Cu4RuNb (F-43m, No. 216)
functional: MACE-MPA-0 (machine-learned potential)
remark: without LO-TO splitting
highest zone-center phonon frequency: 312 cm-1

Os2O5 (C2/m, No. 12)
functional: r2SCAN
lowest optical phonon at the zone centre (negative if imaginary): 141.1 cm⁻¹

AgCuF6 (P312), +1.2% shear strain between [11-20] and [1-100]
functional: HSE06
lowest optical phonon at the zone centre (negative if imaginary): 143.7 cm⁻¹

AlTiNb (Imma, No. 74)
functional: r2SCAN+rVV10
remark: doubtful: it includes the strain energy of another functional's geometry
formation energy: -0.18 eV/atom

Ra2AsI (R-3m, No. 166)
functional: PET-MAD-S 1.6 (machine-learned potential)
bulk modulus: 20 GPa

InAuTi (F-43m, No. 216)
functional: PBEsol
lowest optical phonon at the zone centre (negative if imaginary): 167.4 cm⁻¹
birefringence (extraordinary less ordinary index): 0.000

SnPbSi2O8 (Cmmm)
functional: PET-OMAD-S (machine-learned potential)
volume: 10.4 Å³/atom

Al2AgRu3Ti2 (I-4m2, No. 119)
functional: r2SCAN+SOC
formation energy: -0.64 eV/atom

hexagonal-diamond germanium (P63/mmc, No. 194), +3% shear strain between [0001] and [11-20]
functional: BEEF-vdW
energy relative to the unstrained cell: 2.439 meV/atom
shear stress: 1.069 GPa

ZnNi5Se (P4/mmm, No. 123)
functional: AM05
volume: 11.8 Å³/atom

CuPt4Al5 (P4/m)
functional: PBEsol
calculated band gap: 0.00 eV

NbTaAs4 (Cm, No. 8)
functional: r2SCAN
formation energy: -0.58 eV/atom

BaPdGe3 (I4mm)
functional: HSE06
volume: 21.7 Å³/atom

IrV (Cmcm, No. 63)
functional: r2SCAN+SOC
volume: 13.7 Å³/atom
experiment: IrV (P4/mmm): volume 14.00 Å³/atom (diffraction)

Nb2ZrC2 (R-3m, No. 166), on the lattice of TaNb2C2
functional: PBEsol
density of states within about 0.2 eV of the Fermi level: 0.301 states/eV per atom
Drude plasma energy (mean over directions): 3.239 eV
Drude plasma energy (in the basal plane): 3.393 eV
Drude plasma energy (along c): 2.907 eV
resistivity times mean free path, ρλ (mean over directions): 24.02 10⁻¹⁶ Ω m²
resistivity times mean free path, ρλ (in the basal plane): 22.61 10⁻¹⁶ Ω m²

Zn2CdMg3Se6 (P3m1, No. 156)
functional: PBEsol
hole mass (harmonic mean over directions): 0.408 m_e
shear modulus (Hill average): 17.44 GPa
Young's modulus (Hill average): 47.11 GPa
elastic constant C11: 76.44 GPa
elastic constant C12: 42.13 GPa

Zn2CdMgS4 (Amm2, No. 38)
functional: r2SCAN+D3(BJ)-ATM
formation energy: -1.14 eV/atom

Ac2MgO4 (I4/mmm, No. 139)
functional: PBEsol
hole mass (harmonic mean over directions): 1.430 m_e
shear modulus (Hill average): 79.38 GPa
Young's modulus (Hill average): 200.6 GPa
elastic constant C11: 256.3 GPa
elastic constant C12: 62.97 GPa

HfRb2Cl2I4 (C2/m, No. 12), -0.5% uniaxial strain along [100]
functional: LAK
calculated smallest direct gap: 2.877 eV

RbCs3N6I2 (P4, No. 75)
functional: PBEsol
mean electronic relative permittivity: 3.062
long-wavelength refractive index (mean over directions): 1.750
birefringence (extraordinary less ordinary index): -0.124

SnGaCa4 (P4/mmm, No. 123)
functional: PET-MAD-S 1.6 (machine-learned potential)
lowest optical phonon at the zone centre (negative if imaginary): 70.15 cm⁻¹

rhombohedral KNbO3 (R3m), +1.5% shear strain between [11-20] and [1-100]
functional: r2SCAN+D3(BJ)-ATM
remark: without LO-TO splitting
highest zone-center phonon frequency: 589 cm-1
experiment: unstrained KNbO3 (R3m): highest zone-centre phonon 600 cm⁻¹ (A1(TO) frequency)

Al2Ir (C2/m), on the lattice of Al2Cu
functional: HSE06
density of states within about 0.2 eV of the Fermi level: 0.293 states/eV per atom

MgGeSe2 (R-3m, No. 166)
functional: r2SCAN
volume: 21.7 Å³/atom

CdLi2SiSeTe3 (Cm, No. 8)
functional: r2SCAN
mean distance from the Li site to its 4 nearest neighbours: 2.684 Å

Be3Cd2S3Se2 (R3m, No. 160)
functional: HSE06
remark: without LO-TO splitting
highest zone-center phonon frequency: 627 cm-1

trinickel carbide (Ni3C) (R-3c, No. 167), +2.4% biaxial strain in the (0001) plane
functional: r2SCAN
density of states within about 0.2 eV of the Fermi level: 0.609 states/eV per atom
energy relative to the unstrained cell: 9.345 meV/atom
mean in-plane stress, positive in tension: 6.327 GPa

InScCO (R-3m, No. 166)
functional: LDA
formation energy: -1.24 eV/atom

manganese(II) carbodiimide (MnCN2) (R-3m, No. 166)
functional: HSE06
largest spin moment on one atom: 4.450 μB

CaB2TiO6 (R-3c, No. 167)
functional: PBEsol+DMFT
calculated band gap: 4.81 eV

Sc4Au3In (R-3m)
functional: rMS-RPBEl
volume: 20.3 Å³/atom

Al2PAs (P3m1, No. 156), -1.2% biaxial strain in the (0001) plane
functional: r2SCANh
volume: 21.1 Å³/atom